Simulation summary

Compound, Symmetry, System, Theory, Result, experimental value
SnBi2Se4, Cmme, -, DFT-PBEsol, V/N 28.5 A^3/atom, -
GeBiSb3Te7, P3m1, -, rev-vdW-DF2, a 4.327 Å; c-axis length 23.67 Å; calculated density 6.662 g/cm^3; average nearest-neighbour interatomic distance 3.043 Å; minimum first-shell distance around Sb 3.027 Å; maximum first-shell bond length around antimony 3.199 Å, -
In2Ga3AlP6, Cm, -, HSE06@PBE, theoretical smallest direct gap 1.830 eV, -
CaTi4S8, R-3m, uniaxial strain ∥ [11-20]: +2%, DFT-PBE, theoretical E_g 0.00 eV, -
ordered Hg0.5Mg0.5Se, P3m1, -, DFT-PBEsol, theoretical E_g 0.25 eV, -
TiSnS4, P-3m1, -1.6% biaxial strain in the (0001) plane, SevenNet-0+D3(BJ) (machine-learned potential), frequency of the lowest Γ-point optical mode (negative values denote imaginary frequencies) 33.99 cm^-1, -
In3GaSe3S, -, "sheet, -2.4% biaxial strain in its plane", DFT-PBE, "E_strain 10.17 meV/atom; average in-plane stress σ_2D (+ tensile, − compressive) -1.901 N/m", -
ordered Mg0.75Cd0.25Te, P-43m, shear strain of +3.38% between the [001] and [110] directions, HSE06@PBE, theoretical smallest direct gap 2.397 eV, "Mg0.75Cd0.25Te (alloy, F-43m): band gap 2.8 eV (film)"
BiVBr6, -, "isolated sheet, uniaxially strained by +1% along a shortest lattice vector", DFT-HSE06, theoretical E_g 2.33 eV, -
3R-NbSe2, R3m, -, PBE+D3(BJ), V/N 21.0 A^3/atom, volume 21.62 Å³/atom (diffraction)
Cu2FeSiTe4, Fmm2, +0.8% biaxial strain in the (001) plane, DFT-PBEsol, maximum first-shell bond length around copper 2.535 Å; strain component in the direction normal to (001) -0.953 %, -
InGa2AlAs4, Cm, uniaxial strain ∥ [001]: -0.75%, DFT-HSE06, theoretical smallest direct gap 1.557 eV, -
Ti3C2, P63/mmc, under 8 GPa, DFT-PBEsol, a 3.000 Å; c-axis length 14.69 Å; calculated density 4.860 g/cm^3; average nearest-neighbour interatomic distance 2.058 Å, -
titanium orthosilicate, Cmmm, under biaxial strain of -1% in the (001) plane, rigid-ion Morse (force field), V/N 9.3 A^3/atom, -
ordered Ti0.5Hf0.5C, P3m1, -, DFT-PBE, electronic DOS in a window of about ±0.2 eV centered on the Fermi energy 0.106 states/eV per atom, -
ordered W0.5Mo0.5Te2, C2/m, uniaxial strain ∥ [001]: +1.6%, rev-vdW-DF2, theoretical smallest direct gap 0.969 eV, -
Au5Cu3Sn8, P2/m, uniaxial strain ∥ [001]: +2%, DFT-PBEsol, a 7.408 Å; unit-cell parameter b 4.195 Å; c-axis length 10.84 Å; calculated density 10.47 g/cm^3; average nearest-neighbour interatomic distance 2.708 Å; minimum first-shell distance around Au 2.610 Å, -
ZrMo2TiSi4, Pmm2, -, DFT (LDA), calculated density 6.072 g/cm^3; average nearest-neighbour interatomic distance 2.561 Å; a 2.974 Å; unit-cell parameter b 7.926 Å; c-axis length 5.143 Å; average distance from the Mo site to its 6 nearest neighbors 2.538 Å, -
MgBe2N2, P-3m1, -, HSE06@PBE, theoretical E_g 5.56 eV, -
PdNiSi2, Pmn21, -, WC, electronic DOS in a window of about ±0.2 eV centered on the Fermi energy 0.291 states/eV per atom, -
Ga2AlAs3, P3m1, -, DFT-PBEsol, V/N 23.0 A^3/atom, -
Li2SnN2, P-3m1, +2.25% shear strain between [0001] and [1-100], GW (G0W0@PBEsol), theoretical E_g 2.98 eV, -
Ca3SnS, Pm-3m, -, PET-OMAD-S (machine-learned potential), bulk modulus B_0 42 GPa, -
MoAg, P4/mmm, under biaxial strain of +1.2% in the (001) plane, AM05, electronic DOS in a window of about ±0.2 eV centered on the Fermi energy 0.716 states/eV per atom; Fermi-surface average of v_F 5.867 10⁵ m/s; half-trace of the in-plane stress tensor (compression negative) 4.315 GPa, -